DFT (PBEsol) gives tetragonal GaKSiS4 in I-4 a static dielectric constant of 7.8. hybrid DFT (HSE06) gives monoclinic TiAsTe in C2/m a density of states within about 0.4 eV of the Fermi level of 0.138 states/eV per atom. TM predicts that trigonal gold lead arsenide AuPbAs in P3m1 has a calculated band gap of 0.00 eV. DFT (r2SCAN) gives tetragonal magnesium oxide MgO in P42/mnm a density of 2.711 g/cm³, a mean distance to the nearest neighbour of 1.951 Å, a lattice constant a of 5.498 Å, a lattice constant c of 3.267 Å and a mean distance from O to its 4 nearest neighbours of 1.973 Å. When MgO (periclase, cubic, Fm-3m) is measured, the density is 3.6 g/cm³. LCBOP (force field) predicts that cubic diamond (C) (-2.4% uniaxial strain along [111]) has a volume of 5.5 Å³/atom. In the lab, unstrained C (Fd-3m) shows a volume of 5.67 Å³/atom (323 K, diffraction). DFT (PBEsol) gives TiZn2Si in P4/mmm a lowest optical phonon at the zone centre (negative if imaginary) of 156.7 cm⁻¹, a resistivity from phonons at 300 K (in the basal plane) of 6.904 μΩ cm, a resistivity from phonons at 300 K (along c) of 11.32 μΩ cm, an electron-phonon coupling constant λ of 0.167 and an electrons' mean free path at 300 K of 18.23 nm. RPA@r2SCAN gives orthorhombic hafnium titanium nickel silicide HfTiNiSi3 in Amm2 a formation energy of -0.42 eV/atom. DFT (PBEsol) predicts that trigonal Al2GaNP2 in P3m1 (+1% biaxial strain in the (0001) plane, other dimensions held) (remark: doubtful: the gap is so narrow that the bands may be crossed or inverted) has a calculated band gap of 0.05 eV.